Calculated properties

mBJ run on Zn3MgO4 [No. 156], +0.5% biaxial strain in the (0001) plane finished: computed lowest direct bandgap = 2.971 eV; vs measured: Zn3MgO4 (alloy, P63mc): band gap = 3.83 eV (film, optical absorption)